Simulation summary

Task: estimate the DFT (LDA) result for rock-salt lithium chloride (+2% (001) biaxial strain).
Answer: mean high-frequency relative permittivity 3.063, zero-frequency electronic refractive index (directional average) 1.750 and refractive index difference n_e − n_o -0.007
When unstrained LiCl (Fm-3m) is measured, the refractive index is 1.662 (at 589.3 nm, immersion method). When unstrained LiCl (NaCl type, Fm-3m) is measured, the electronic permittivity is 2.7 (infrared reflectivity oscillator fit).

Task: estimate the DFT-PBE result for PbFCl-type BaFBr (+2.4% uniaxial strain parallel to [110]).
Answer: average volume per atom 26.3 Å³/atom
In the lab, unstrained BaFBr (P4/nmm) shows a volume of 25.20 Å³/atom (diffraction).